Simulation summary

Formula & Symmetry & Case & experiment & Functional & Remark & Result \\
\hline
K$_5$Cl$_3$Br$_2$ & R$\bar{3}$m & Sr$_\text{K}$ defect (site 3 of 3), 20% Sr substitution & - & HSEsol & doubtful: the moment doesn't fit the electron count, so bands are partly filled on this k-mesh & theoretical largest eigenvalue gap in the neighborhood of the Fermi level 3.901 eV; theoretical energy of the lowest unoccupied state relative to the highest occupied state 0.000 eV; total magnetization of the cell 0.753 Bohr magnetons; max. atomic spin moment m$_s$ 0.149 Bohr magnetons \\
Sc$_4$InAlN$_6$ & Cm & v$_\text{Sc}^{0}$ defect (site 3 of 4), 36-atom supercell & - & DFT-PBEsol & doubtful & total magnetization of the cell 0.474 Bohr magnetons; max. atomic spin moment m$_s$ 0.047 Bohr magnetons \\
CoRuSi$_4$ & P4/mmm & - & - & DFT-PBE & doubtful: it includes the strain energy of another functional's geometry & CoSi$_2$–RuSi$_2$ mixing energy (Fm$\bar{3}$m endmembers as reference) -10.37 meV/atom \\
SnSiGe2 & P3m1 & Sb substituting for Sn, 1 in 9 & - & DFT-PBE & - & density of states within about 0.4 eV of the Fermi energy 0.131 states/eV per atom \\
MnSn$_2$ & I4/mcm & (101) surface, 6.2 Å slab & - & DFT-PBEsol & - & surface energy per unit area 1.01 J/m² \\
Pt$_3$SSe$_5$ & P3m1 & v$_\text{Pt}^{0}$ defect (site 3 of 3), 36-atom supercell & - & PBE+D3(BJ) & - & density of states within about 0.4 eV of the Fermi energy 0.344 states/eV per atom \\
Mg2CdSnZn4O8 & P1 & - & - & DFT-PBE & doubtful & average electron effective mass 0.72 m0 \\
lautite (CuAsS) & Pnma & (001) surface, 10.9 Å slab & - & DFT-PBEsol & - & surface energy per unit area 1.14 J/m² \\
SnF4 & I4/mmm & sheet, 4 layers & - & r2SCAN+rVV10 & - & theoretical VBM–CBM gap 4.31 eV \\
WMoTe$_4$ & P$\bar{6}$m2 & - & - & rev-vdW-DF2 & - & theoretical largest eigenvalue gap in the neighborhood of the Fermi level 0.754 eV; theoretical energy of the lowest unoccupied state relative to the highest occupied state 0.754 eV \\
ScCd$_3$ & P6$_3$/mmc & - & volume 21.05 Å³/atom (diffraction) & DFT (r2SCAN) & - & average volume per atom 21.1 Å³/atom \\
Al$_2$TeSe & R3m & nanosheet, 3L & - & DFT (LDA) & doubtful & ionization energy 5.07 eV \\
monoclinic InGaO$_3$ & - & (100) surface, 6.5 Å slab & - & DFT-PBE & - & conduction band minimum below the vacuum level 4.90 eV \\
WMoS$_4$ & - & In$_\text{W}$ defect in a sheet, 1-in-6 replacement & - & hybrid DFT (HSE06) & - & theoretical energy of the lowest unoccupied state relative to the highest occupied state 0.991 eV; max. atomic spin moment m$_s$ 0.558 Bohr magnetons \\
LaGa$_2$ & Imma & (001) surface, 4.2 Å slab & - & vdW-DF-C09 & - & density of states within about 0.2 eV of the Fermi energy 1.128 states/eV per atom \\
InBi & - & (100) surface slab, roughly 12 angstroms thick & - & rSCAN & doubtful & density of states within about 0.2 eV of the Fermi energy 0.480 states/eV per atom \\